La5Y3Sb8 [R-3m] | PET-OMAD-S+D3(BJ) (machine-learned potential) | average volume per atom: 30.6 Å^3/atom
CdB₂O₄ [I4/m], -3.6% uniaxial strain along [001] | r2SCAN meta-GGA | average volume per atom: 9.8 Å^3/atom
W₃MoN₄ [Fmm2] | r2SCAN meta-GGA | average volume per atom: 10.2 Å^3/atom
TaPd₆Bi [P4/mmm] | SevenNet-0 (machine-learned potential) | average volume per atom: 17.0 Å^3/atom
WMnFeGa [F-43m] | N12 | average volume per atom: 12.2 Å^3/atom
YNiGe₂ [Cmcm], +2% biaxial strain in the (010) plane | PET-OMAD-S (machine-learned potential) | average volume per atom: 17.5 Å^3/atom
Sc₃RuCoAl₃Ga [Pm], Pm order with 67% unlike pairs | DFT (PBEsol) | average volume per atom: 16.4 Å^3/atom
PbGe₁₃Si₂ [P3m1] | DFT (PBEsol) | average volume per atom: 23.5 Å^3/atom
InLu₅N₆ [C2/m] | SevenNet-l3i5 (machine-learned potential) | average volume per atom: 13.3 Å^3/atom
Ru₅RhPt₂ [P3m1], +0.75% uniaxial strain along [11-20] | r2SCAN meta-GGA | average volume per atom: 14.1 Å^3/atom
rock salt NpS | HSE06 hybrid DFT | average volume per atom: 21.4 Å^3/atom
MgNiSn₂O₆ [R3] | DFT (PBEsol) | average volume per atom: 11.2 Å^3/atom
Hf₂O [P-3m1] | r2SCAN meta-GGA (remark: doubtful: two programs disagree under PBEsol) | average volume per atom: 15.2 Å^3/atom
Rh₂In₃ [P-3m1] | DFT (PBEsol) | average volume per atom: 18.9 Å^3/atom
C₂H₁₂B₂N₂ [P2₁/c] | rVV10 | average volume per atom: 7.2 Å^3/atom; vs measured: volume = 7.55 Å³/atom (100 K, diffraction)
Na₄Y₂ScInSe₈ [C2/m] | r2SCAN meta-GGA | average volume per atom: 24.6 Å^3/atom
TiCo₂IrSi₅ [P3m1] | r2SCAN meta-GGA | average volume per atom: 14.0 Å^3/atom
CuGeP₂ [Ama2] | DFT (PBEsol) | average volume per atom: 18.5 Å^3/atom
AgTeS₂ [Pmn2₁], +2% biaxial strain in the (010) plane | DFT (PBEsol) | average volume per atom: 23.8 Å^3/atom
corundum-type In₂O₃ | DFT (PBEsol) | average volume per atom: 12.8 Å^3/atom; vs measured: volume = 12.61 Å³/atom (diffraction)
Au5Cu3 [P4/mmm] | MACE-MPA-0 (machine-learned potential) | average volume per atom: 15.9 Å^3/atom
V₃Mn₄Si [R-3m] | MACE-MPA-0 (machine-learned potential) | average volume per atom: 11.7 Å^3/atom
In₃Al₂As₂Sb₃ [Cm], +2% biaxial strain in the (001) plane | PET-OMAD-S (machine-learned potential) | average volume per atom: 30.2 Å^3/atom
Hg5ZnSTe5 [P3m1] | Stillinger-Weber (force field) | average volume per atom: 31.1 Å^3/atom